Calculations on BiNbSe4 (Cmmm) with PET-OMat-S (machine-learned potential) yield a cell volume per atom of 29 Å^3/atom.
Calculations on B2 RuTa (Pm-3m) with DFT (PBEsol) yield a cell volume per atom of 15 Å^3/atom. Experimentally, RuTa (Pm-3m) has a volume of 16.19 Å³/atom (diffraction).
Calculations on CoNi2Ag3 (Cm) with DFT-LDA yield an electronic DOS in a window of about ±0.2 eV centered on the Fermi energy of 1.585 states/eV per atom, a spin polarization near the Fermi level of -75.72 % and a max. atomic spin moment m_s of 1.663 μ_B.
With DFT (PBE), we obtain for Sn4S7Se (R3m) (+1.5% uniaxial strain along [1-100]) an electron effective mass of 0.44 m_0.